Sn2MgO3 (Pmn2_1) ((001)-plane biaxial strain: +2%, cell clamped out of plane) was studied in BLYP, where its computed min. direct gap equals 1.845 eV.

Within MACE-MPA-0 (machine-learned potential), BiIn2FeO6 (R3) (remark: not the ground state; without LO-TO splitting) is found to have a highest Γ-point phonon frequency of 554 1/cm.

φ-AgIn2 (I4/mcm) (+0.5% strain applied along the [110] axis) was studied in HSE06, where its near-Fermi-level density of states (DOS, window half-width ≈ 0.2 eV) equals 0.325 states/eV per atom.

Within r2SCAN+D3(BJ)-ATM, Zr5C4O (R-3m) is found to have a near-Fermi-level density of states (DOS, window half-width ≈ 0.2 eV) of 0.289 states/eV per atom.

Ag3SO4F (P-43m) was studied in HSE06, where its computed min. direct gap equals 3.779 eV and its hole eff. mass (directional harmonic avg.) equals 1.263 m0.

Ga7AlSe5S3 (P3m1) ([1-100], [11-20] shear strain component = +6.75%) was studied in HSE06+D3, where its computed band gap equals 1.8 eV.

Au2In2Sb (P-3m1) was studied in r2SCAN, where its atomic volume equals 24 Å^3/atom.

Within HSE06, TlCuSe (P6_3/mmc) (fixed KCuSe cell) is found to have a computed band gap of 0.6 eV. In experiments on TlCuSe (P4/nmm), the band gap is 0.56 eV (polycrystal, doped, Arrhenius fit of Hall carrier density).

ScFe5 (P6/mmm) ([1-100], [11-20] shear strain component = +1.5%) was studied in PBEsol+DMFT, where its largest paramagnetic-state d-shell local moment at long times equals 1.586 Bohr magnetons, its max. instantaneous d moment equals 2.262 Bohr magnetons and its quasiparticle mass renormalization equals 3.598.

Within r2SCAN, ZrPtSi (Pnma) is found to have an a of 6.632 angstrom, a b lattice parameter of 3.912 angstrom, a lattice parameter c of 7.564 angstrom, a ρ of 10.64 g cm⁻³, an average nearest-neighbor distance of 2.578 angstrom and a shortest Pt–neighbor distance in the first coordination shell of 2.484 angstrom. When it is measured, a = 6.597, b = 3.902, c = 7.539 Å (quoted from experiment, on the paper's own axes).

MgLa2TiO6 (R-3) was studied in vdW-DF-cx (remark: doubtful: it includes the strain energy of another functional's geometry), where its E_f equals -3.5 eV per atom.

YGe3 (Cmcm) (under an applied pressure of 8 GPa) was studied in r2SCAN-L, where its near-Fermi-level density of states (DOS, window half-width ≈ 0.2 eV) equals 0.283 states/eV per atom.

Li2CdSn (F-43m) was studied in sX-LDA, where its computed band gap equals 0.0 eV.

Nb2MoReS8 (P3m1) was studied in HSEsol, where its computed band gap equals 0.0 eV.

InBi2Se4 (R-3m) was studied in optB88-vdW, where its compression modulus equals 37 GPa.

Within PET-OMat-S (machine-learned potential), Mn4FeCoAl6 (Amm2) is found to have a softest optical mode frequency at q = 0 (negative if unstable) of 83.55 1/cm.